DFT results

Al7As2Sb5 [R3m], +2% biaxial strain in the (0001) plane by PET-OMAD-S (machine-learned potential) => strain-induced change in total energy 7.648 meV per atom, average in-plane stress (tensile positive) 2.187 GPa
AgIn4Ni3 [P4/mmm], P4/mmm order with 33% unlike pairs by r2SCAN => volume 16.3 A^3/atom
Al5Pt3 [C2/m] by EAM (force field) (remark: doubtful: it relaxed to a cell whose proportions differ from the given one's by over 8%) => volume 15.3 A^3/atom
TiNb2Mo9 [Immm] by PBEsol => Debye characteristic temperature from elastic data 444.3 K
ordered Mg0.8Cd0.2Te [P3m1] by PBEsol => E_f -0.73 eV per atom
C12H4I4O2S4 [P-1], at 2 GPa by rVV10 => volume 15.3 A^3/atom; vs measured: C12H4I4O2S4 (P-1) at ambient pressure: volume = 17.76 Å³/atom (300 K, diffraction)
Ag2LiS3SeV [Cm] by PET-OMAD-S (machine-learned potential) => E_f -0.61 eV per atom
TaMoCo4Al2 [P4/mmm] by PBEsol+DMFT => largest long-lived d-shell local moment in the paramagnetic state 0.567 μ_B, maximum short-time (τ = 0) d-shell moment 1.762 μ_B, quasiparticle mass renormalisation 1.946
TiZr3Se6Te2 [P3m1], at 4.5 GPa by r2SCAN+rVV10 => DOS near E_F (about ±0.4 eV) 0.263 states/eV per atom
MnB2 (manganese diboride) [P6/mmm], +1.2% uniaxial strain along [0001] by PBEsol => DOS near E_F (about ±0.4 eV) 0.272 states/eV per atom, largest atomic spin magnetic moment 2.201 μ_B, magnetocrystalline anisotropy K per atom (K > 0 for an easy axis) -0.023 meV per atom, E_MCA/V (easy axis positive) -0.485 MJ/m³, μ_orb of the most magnetic element 0.007 μ_B, strain-induced change in total energy 1.002 meV per atom; vs measured: unstrained MnB2 (P6/mmm): ordered moment = 2.6 μB (for Mn, 77 K)
CuIr3Si4Ti2 [P-4m2] by HSE06 => volume 14.6 A^3/atom
BiLuO2 [R-3m] by r2SCAN => E_f -2.60 eV per atom
BaPt4Y [F-43m] by WC => volume 19.5 A^3/atom
NiTa2Cl12 [P-1], -3.6% uniaxial strain along [100], other dimensions held by LDA => magnetization M 0.13 Bohr magnetons per atom
AlO4W [C2/m], +2.4% biaxial strain in the (001) plane by vdW-DF => computed minimum direct band gap 1.225 eV
Cl6CoSn [R-3] by r2SCAN => compression modulus 33 GPa
Hf5ZrC2P2 [Amm2], +3% biaxial strain in the (100) plane by HSE06 => computed electronic band gap 0.00 eV
AuGaPdPt [P4mm] by HSEsol => computed electronic band gap 0.00 eV
Cu2KPSe4 [I222] by r2SCAN => volume 25.5 A^3/atom
LuWF6 [Fm-3m] by r2SCAN => volume 18.3 A^3/atom
Ag8BiCa2Sb [P-4m2], +4.5% shear strain between [100] and [001] by LDA => DOS near E_F (about ±0.4 eV) 0.341 states/eV per atom
BiNa2Rb [Pmmn] by PET-MAD-S 1.6 (machine-learned potential) (remark: doubtful: it relaxed to a cell whose proportions differ from the given one's by over 8%) => E_f -0.50 eV per atom
HfNb3O8 [Pmmm], +2% uniaxial strain along [100] by r2SCAN => volume 12.1 A^3/atom
CoSbS (cobalt sulfoantimonide) [P2_1/c] by PBEsol => DOS near E_F (about ±0.4 eV) 0.295 states/eV per atom